DFT results

r2SCAN gives the neutral Bi self-interstitial (Bi_i) in Hf5Bi4 (I4/m) (27-atom supercell) a D(E) averaged from about 0.4 eV below to about 0.4 eV above E_F of 0.744 states/eV per atom.
CHGNet 0.3.0 (machine-learned potential) predicts that GdPdTl (P-62m) has a volume of 23.3 Å3/atom. In the lab, it shows a volume of 22.09 Å³/atom (diffraction).
HSE06 gives Sc3Ir2Ni (P4/mmm) a calculated band gap E_g of 0.00 eV.
r2SCAN+rVV10 predicts that Br replacing O (Br_O) (2-fold site) in InVO4-V (site fraction 1/16) has a net spin magnetisation per cell of 1 μ_B and a maximum atom-resolved spin moment of 0.793 μ_B.